First-principles data

Q: What does r²SCAN+rVV10 give for PbSe in P63mc?
A: The volume is 31.9 Å³/atom.
When PbSe (Fm-3m) is measured, the volume is 28.45 Å³/atom (120 K, diffraction).

Task: estimate the PET-OMAD-S (machine-learned potential) result for Na4CaSb2 in R-3m.
Answer: volume 28.0 Å³/atom

Q: What does DFT-r2SCAN give for ordered ZnS0.5Te0.5 in P3m1 (-2.4% equibiaxial strain in (11-20))?
A: The volume is 23.3 Å³/atom.

Q: What does HSE12 give for WAl in Fd-3m?
A: The volume is 14.9 Å³/atom.

Task: estimate the MS1 result for BaCaMg in I4mm (+2% equibiaxial strain in (110)).
Answer: volume 44.1 Å³/atom

Task: estimate the r²SCAN+rVV10 result for MnPtNi2 in C2/m.
Answer: volume 12.4 Å³/atom

Q: What does DFT (LDA) give for K3Al2GaSb3H3 in Cm?
A: The volume is 24.2 Å³/atom.

Q: What does DFT (LDA) give for cuprite Cu2O?
A: The volume is 12.1 Å³/atom.
When Cu2O (Pn-3m) is measured, the volume is 12.96 Å³/atom (diffraction).

Task: estimate the DFT-HSE06 result for ordered BaZn0.5Cd0.5Sn in C2/m.
Answer: volume 33.3 Å³/atom

Q: What does DFT-r2SCAN give for zinc-blende ZnS in F-43m (-0.5% equibiaxial strain in (111))?
A: The volume is 19.4 Å³/atom.
In the lab, unstrained ZnS (F-43m) shows a volume of 20.51 Å³/atom (diffraction).

Task: estimate the r²SCAN+SOC result for TaVAl2 in P4/mmm.
Answer: volume 15.4 Å³/atom

Q: What does OFR2 give for ZrCoZn in Cmcm (+1.6% uniaxial strain along [001])?
A: The volume is 15.0 Å³/atom.

Task: estimate the rMS-RPBEl result for AlB5P5As in Pm.
Answer: volume 13.5 Å³/atom

Q: What does DFT-HSE06 give for AgCu5 in P4/mmm?
A: The volume is 13.0 Å³/atom.

Q: What does AM05 give for Ni3Sn in I4/mmm?
A: The volume is 12.4 Å³/atom.
Measurements on Ni3Sn (Fm-3m) find a volume of 13.37 Å³/atom (diffraction).

Task: estimate the DFT-PBEsol result for CaYIr3Rh in R3m.
Answer: volume 17.4 Å³/atom

Task: estimate the SevenNet-l3i5 (machine-learned potential) result for ordered Ni2Sn0.5Si0.5O4 in F-43m.
Answer: volume 10.5 Å³/atom

Task: estimate the DFT-r2SCAN result for AgCaScF6 in P3.
Answer: volume 11.7 Å³/atom

Task: estimate the DFT-PBEsol result for BaScAl in P4/nmm.
Answer: volume 31.6 Å³/atom

Q: What does HSE06+D3(BJ) give for SnS2 in P21/c?
A: The volume is 25.8 Å³/atom.

Q: What does SG4 give for PtHg2Zn3 in P4/mmm?
A: The volume is 16.6 Å³/atom.

Task: estimate the SG4 result for Ta2Nb2Pt in Cm.
Answer: volume 16.9 Å³/atom

Q: What does DFT-PBEsol give for BNbO4 in F-43m (-1% equibiaxial strain in (001))?
A: The volume is 18.2 Å³/atom.
In experiments on unstrained BNbO4 (I41/amd), the volume is 8.81 Å³/atom (diffraction).

Task: estimate the DFT-HSE06 result for cooperite (PtS) (-2.4% equibiaxial strain in (110)).
Answer: volume 18.4 Å³/atom
As measured, unstrained PtS (P42/mmc) has a volume of 18.36 Å³/atom (diffraction).